DFT results

post-perovskite magnesium metagermanate / DD-PBE0 / calculated widest gap near the Fermi level 5.804 eV / calculated gap between filled and empty levels 5.804 eV; vs measured: MgGeO3 (Pbca): optical gap = 5.68 eV (polycrystal, 295 K, diffuse reflectance)
orthorhombic Si$_{2}$GeSn (space group Pmm2, no. 25) / vdW-DF3-opt2 / density of states within about 0.4 eV of the Fermi level 0.129 states/eV per atom
GaAuCa, (100) surface slab, about 8 Å thick (on the ordered crystal's own axes), with Sr for the outermost Ca / r2SCAN meta-GGA / work function 2.47 eV
orthorhombic MgIn$_{2}$Te$_{4}$ (magnesium indium telluride) (space group Ama2, no. 40) / PET-OMAD-S (machine-learned potential) / energy of formation -0.43 eV/atom
orthorhombic Bi$_{4}$YLa$_{3}$ (space group Cmmm, no. 65) / DFT (PBEsol) / density of states within about 0.4 eV of the Fermi level 0.198 states/eV per atom
tetragonal Sn$_{3}$ZnPt$_{4}$Ca$_{2}$ (space group P$\bar{4}$m2, no. 115) / rev-vdW-DF2 / density of states within about 0.4 eV of the Fermi level 0.521 states/eV per atom
ilmenite magnesium titanium trioxide, Pd$_{\mathrm{Ti}}$ center, 1 in 8 / HSE06 hybrid DFT / calculated widest gap near the Fermi level 4.115 eV / calculated gap between filled and empty levels 4.115 eV; vs measured: undoped MgTiO3 (geikielite, R-3): band gap = 3.7 eV
SrMgAl4 (space group P-3m1), Cd substituting for Mg, 1 in 9 / r2SCAN meta-GGA / lattice constant a 4.642 Å / lattice constant c 7.237 Å / mean distance from the doped site to its 12 nearest neighbours 3.043 Å / change in volume per atom 0.139 %
tetragonal Ga$_{3}$CuBa (space group I4mm, no. 107), O$_{\mathrm{i}}^{0}$ center, 25-atom cell / r²SCAN+D3(BJ)-ATM / density of states within about 0.4 eV of the Fermi level 0.395 states/eV per atom
orthorhombic CdNa$_{2}$Br$_{4}$ (space group Cmmm, no. 65) / r2SCAN meta-GGA / energy of formation -1.60 eV/atom
α-dilithium oxide, Cd$_{\mathrm{Li}}$ center, 1 in 32 / rev-vdW-DF2 / calculated widest gap near the Fermi level 3.084 eV / calculated gap between filled and empty levels 0.243 eV; vs measured: undoped Li2O (Fm-3m): band gap = 8.0 eV (single crystal)
tetragonal Be$_{2}$SrN$_{2}$(101) surface (space group I4/mcm, no. 140), 8.9 Å film / DFT (PBEsol) / surface energy 1.36 J/m2